| Crystal | Space group | Case | Method | Remark | Result | lab value |
|---|---|---|---|---|---|---|
| NbTaHf6C8 | C2/m | (001) in-plane biaxial strain of -4.5% | r2SCAN | - | lattice constant a 20.35 Å; lattice constant b 3.099 Å; lattice constant c 5.753 Å; density 13.23 g/cm³; mean distance to the nearest neighbour 2.220 Å; shortest distance from Hf to its first shell of neighbours 2.231 Å | - |
| 2H-SiGe | - | - | MACE-MPA-0 (machine-learned potential) | - | shear modulus (Hill average) 46.44 GPa; Young's modulus (Hill average) 116.0 GPa; energy relative to the I-4m2 structure 17.74 meV/atom | - |
| Mg2Hg2SSeTe2 | P4mm | - | LDA | - | density of states within about 0.2 eV of the Fermi level 0.263 states/eV per atom | - |
| Cu2LiKTe2 | P-3m1 | - | LDA | - | hole mass (harmonic mean over directions) 0.207 m_e | - |
| Pd2GeSi | P21/m | - | PBE | - | volume 15.9 Å³ per atom | - |
| Na2TaNbO6 | R3 | - | r2SCAN | - | formation energy -2.80 eV per atom | - |
| beta-Pd3Mg | - | - | PET-OMat-S (machine-learned potential) | - | longitudinal speed of sound in a polycrystal 4.277 km/s; transverse speed of sound in a polycrystal 1.823 km/s; elastic Debye temperature 245.5 K | - |
| Cd2CaP2 | P-3m1 | pressurized to 6 GPa | HSE06 | - | calculated smallest direct gap 1.949 eV | Cd2CaP2 (P-3m1) at ambient pressure: band gap = 1.58 eV (powder, photoluminescence) |
| WSeTe | - | 2D sheet | r2SCAN | doubtful | ionization potential 4.71 eV | - |
| AlMoCoTi | F-43m | - | PBE | - | density of states within about 0.2 eV of the Fermi level 1.094 states/eV per atom; spin polarisation near the Fermi level -11.20 %; largest spin moment on one atom 1.367 μB; Drude plasma energy (mean over directions) 3.947 eV; resistivity times mean free path, ρλ (mean over directions) 9.551 10⁻¹⁶ Ω m² | - |
| LiH | Fm-3m | under uniaxial strain of -0.8% in the [111] direction | PBEsol+D3(BJ) | - | lowest optical phonon at the zone centre (negative if imaginary) 705.0 cm⁻¹; mean electronic relative permittivity 4.889; long-wavelength refractive index (mean over directions) 2.211; birefringence (extraordinary less ordinary index) 0.001 | unstrained LiH (Fm-3m): electronic permittivity = 3.6 (table mostly at 300 K), refractive index = 1.9 (prism indices at 436-589 nm extrapolated to infinite wavelength) |
| α-BiB3O6 | C2 | under uniaxial strain of -0.8% in the [001] direction | PBE | - | calculated band gap 3.89 eV | unstrained BiB3O6 (C2): band gap = 4.55 eV (single crystal) |
| AlGa2SbAs2 | P3m1 | under uniaxial strain of -3% in the [11-20] direction | PET-OMat-S+D3(BJ) (machine-learned potential) | - | energy relative to the unstrained cell 6.591 meV/atom; uniaxial stress, positive in tension -2.790 GPa | - |
| Ge4SSeTe2 | C2/m | - | PET-OMat-S (machine-learned potential) | - | volume 24.2 Å³ per atom | - |
| W2SSe3 | P-6m2 | - | GFN1-xTB (tight binding) | - | volume 18.3 Å³ per atom | - |
| Z phase (CrNbN) | - | - | rev-vdW-DF2 | - | density of states within about 0.2 eV of the Fermi level 0.398 states/eV per atom | - |